{"compound": "MoSb2Se", "space_group": "P21/c", "method": "r2SCAN+rVV10", "volume [Å³/atom]": 24.8}
{"compound": "CaO3", "space_group": "Aea2", "system": "sodium substituting for calcium", "method": "r2SCAN, against HSE06's band edges", "defect's acceptor level, above the valence-band top [eV]": 1.46, "defect's deepest level, from the nearer band edge [eV]": 1.46}
{"compound": "Pb3S4Sr", "space_group": "R-3m", "system": "(01-18)-oriented surface", "method": "r2SCAN+rVV10", "ionization energy [eV]": 4.51}
{"compound": "BaS2Zn", "space_group": "Pnma", "method": "DD-r2SCANH with spin-orbit coupling", "calculated band gap [eV]": 3.33}
{"compound": "Au2Sc", "space_group": "I4/mmm", "system": "(110)-oriented surface", "method": "r2SCAN meta-GGA", "work function [eV]": 4.25}
{"compound": "Fe5Mn5Si6", "space_group": "Amm2", "system": "(100)-oriented surface", "method": "r2SCAN meta-GGA", "surface energy [J/m2]": 1.86}
{"compound": "enargite-type copper selenophosphate", "system": "(010)-oriented surface", "method": "the study of adsorption in HSE06+D4 (starting from r2SCAN's structures)", "remark": "at this coverage", "adsorption energy of H by HSE06+D4 [eV]": 0.89}
{"compound": "Br6Li3Lu", "space_group": "C2", "method": "an estimate of Ce³⁺'s light (r2SCAN+U ΔSCF and a learned potential's force constants, scaled to measurement)", "estimated energy of Ce³⁺'s 5d-4f emission [eV]": 3.34}
{"compound": "Sr3LaMg4", "space_group": "P4/mmm", "method": "r2SCAN meta-GGA", "energy of formation [eV/atom]": -0.06}
{"compound": "La5PTe4", "space_group": "I4/mmm", "method": "r2SCAN+rVV10", "share of the equilibrium shape on {001} [%]": 38.9}
{"compound": "As2NiRb2", "space_group": "Cmcm", "method": "r2SCANh", "calculated band gap [eV]": 1.25}
{"compound": "Ba24GeO72Pt3Ti20", "space_group": "P3m1", "method": "r2SCAN meta-GGA", "net moment [μB/atom]": 0.00}
{"compound": "Ga2HoNi", "space_group": "Cmcm", "system": "(021)-oriented surface, spin-unpolarized", "method": "r2SCAN meta-GGA", "work function [eV]": 3.64}
{"compound": "Cd2S3Zn", "space_group": "Cmc2_1", "method": "G0W0@r2SCAN (with r2SCAN's spin-orbit coupling added)", "calculated least direct gap by G0W0 with spin-orbit coupling [eV]": 2.75, "calculated excess of the least direct gap over the band gap by G0W0 with spin-orbit coupling [eV]": 0.00}
{"compound": "Bi2CdO4", "space_group": "P-1", "method": "r2SCAN meta-GGA", "volume [Å³/atom]": 17.7, "experimental value": "Bi2CdO4 (I41/amd): volume 17.49 Å³/atom (293 K, diffraction)"}
{"compound": "westerveldite (iron arsenide)", "method": "r2SCAN meta-GGA", "volume [Å³/atom]": 14.0, "experimental value": "volume 13.82 Å³/atom (diffraction)"}
{"compound": "ZrGeO4", "space_group": "I41/a", "system": "(001) surface", "method": "r2SCAN+rVV10", "semilocal electron affinity [eV]": 3.36, "semilocal ionisation energy [eV]": 7.97}
{"compound": "AlCuGeSe4", "space_group": "I-4", "method": "HSE06 hybrid DFT", "calculated band gap [eV]": 2.20, "experimental value": "AlCuGeSe4 (tetragonal): band gap 2.25 eV"}
{"compound": "F7HfY", "space_group": "P2_1", "method": "DD-RSH-CAM with spin-orbit coupling", "calculated excess of the least direct gap over the band gap by DD-RSH-CAM [eV]": 0.02}
{"compound": "AlMo2", "space_group": "P-3m1", "system": "(01-11)-oriented surface", "method": "RPBE", "remark": "on (01−11), next to Al and Mo", "barrier to splitting gaseous N2 in RPBE [eV]": 0.36, "barrier to splitting adsorbed N2 in RPBE [eV]": 1.01, "transition-state energy for splitting N2 in RPBE [eV]": 0.357, "energy of N2's fragments side by side in RPBE [eV]": -1.66}
{"compound": "Gd2MoO6", "space_group": "C2/c", "system": "(42-1) surface", "method": "r2SCAN meta-GGA", "adsorption energy of whole CH4 in r2SCAN [eV]": -0.30}
{"compound": "PbTe2", "space_group": "I4/mcm", "method": "r2SCAN meta-GGA", "energy of formation [eV/atom]": -0.28}
{"compound": "Ag3HfNaS4", "space_group": "P-43m", "method": "HSE06 hybrid DFT", "energy of formation [eV/atom]": -0.89}
{"compound": "Ni4Nb2O9", "space_group": "Pbcn", "method": "r2SCAN+U+rVV10", "energy of formation [eV/atom]": -2.06}
{"compound": "Be2PbSiP4", "space_group": "I-4", "system": "(213) surface", "method": "r2SCAN meta-GGA", "remark": "may be polar", "surface energy [J/m2]": 0.88}
{"compound": "Cu5O18Te3Zn4", "space_group": "C2/c", "system": "neutral vacancy on the oxygen sublattice", "method": "r2SCAN meta-GGA", "change of the net moment by a vacancy [μB]": 0.00}
{"compound": "ScPd4Au4", "space_group": "I4/mmm", "system": "(110) surface", "method": "r2SCAN meta-GGA", "surface energy [J/m2]": 1.30}
{"compound": "kagome CoSn", "method": "r2SCAN+rVV10", "remark": "the magnetic order is undecided", "net moment [μB/atom]": 0.00}
{"compound": "OsS2", "space_group": "Pnnm", "method": "r2SCAN meta-GGA", "shear modulus [GPa]": 132, "Young's modulus [GPa]": 319}
{"compound": "GaTiTaO6", "space_group": "P42nm", "method": "G0W0@r2SCAN (with r2SCAN's spin-orbit coupling added)", "calculated least direct gap by G0W0 with spin-orbit coupling [eV]": 3.75, "calculated excess of the least direct gap over the band gap by G0W0 with spin-orbit coupling [eV]": 0.00}
{"compound": "Au5Ta", "space_group": "C2/m", "method": "r2SCAN meta-GGA", "energy of formation [eV/atom]": 0.02}
{"compound": "As2Ga3LiTe2", "space_group": "P-4m2", "method": "r2SCAN meta-GGA", "electronic permittivity by r2SCAN": 8.80}